Computed values

rock-salt PbTe / hybrid DFT (HSE06) / calculated least direct gap: 1.15 eV [experiment: smallest direct gap 0.32 eV (rocksalt, 300 K)]
cubic BaSnO3, (100) face / DD-RSH-CAM, as a correction to r2SCAN+rVV10 (remark: from the mean of two faces 2.0 eV apart) / ionisation energy by DD-RSH-CAM: 6.40 eV / electron affinity by DD-RSH-CAM: 2.55 eV [experiment: BaSnO3 (Pm-3m): ionisation energy 7.01 eV, electron affinity 3.91 eV]
La9In4 (I4/m, #87), (210) face / DFT (r2SCAN) / surface energy: 0.87 J/m2
Tc2Al (I4/mmm, #139), (001) face / DFT (r2SCAN) / surface energy: 2.80 J/m2
CuHf6N4 (R-3m, #166), (01-15) face / DFT (r2SCAN) (remark: perhaps lowered by a distortion) / surface energy: 2.13 J/m2
PdSe2O5 (C2/c, #15) / HSE06+D3 / volume: 14.3 Å³/atom [experiment: volume 14.49 Å³/atom (193 K, diffraction)]
Ti5Hg3 (P4/mmm, #123), (102) face / DFT (r2SCAN) / work function: 3.88 eV
V2MoOs (Fm-3m) / DFT (r2SCAN) / magnetic moment: 0.00 μB/atom
RbZr5S8 (C2/m, #12) / DFT (r2SCAN) / volume: 22.3 Å³/atom
Pt5Be4Cd (P4/mmm, #123) / DFT (r2SCAN) / volume: 12.4 Å³/atom
rock-salt ScN (Fm-3m) / r2SCAN+rVV10 / density: 4.33 g/cm³ / cohesive energy: 6.75 eV/atom [experiment: density 4.21 g/cm³ (cubic, theoretical density), cohesive energy 6.7 eV per atom (rock-salt)]
Ag2ZnGeTeS3 (Cm), (001) surface / r2SCAN+rVV10 (remark: may be polar) / surface energy: 0.99 J/m2
Mn2ZrS6 (P-3m1) / hybrid DFT (HSE06) / calculated band gap: 0.08 eV
wurtzite-stannite Cu2ZnGeS4 / DFT (r2SCAN) / electronic permittivity by r2SCAN: 7.44 [experiment: Cu2ZnGeS4 (phase not stated): electronic permittivity 6.3 (Sellmeier extrapolation to infinite wavelength, spectroscopic ellipsometry)]
C49 TiSi2 (Cmcm), (151) surface / r2SCAN+rVV10 / work function: 4.42 eV [experiment: TiSi2 (Fddd): work function 3.95 eV]
La5Al2 (C2/c, #15) / DFT (r2SCAN) / shear modulus: 15 GPa / Young's modulus: 39 GPa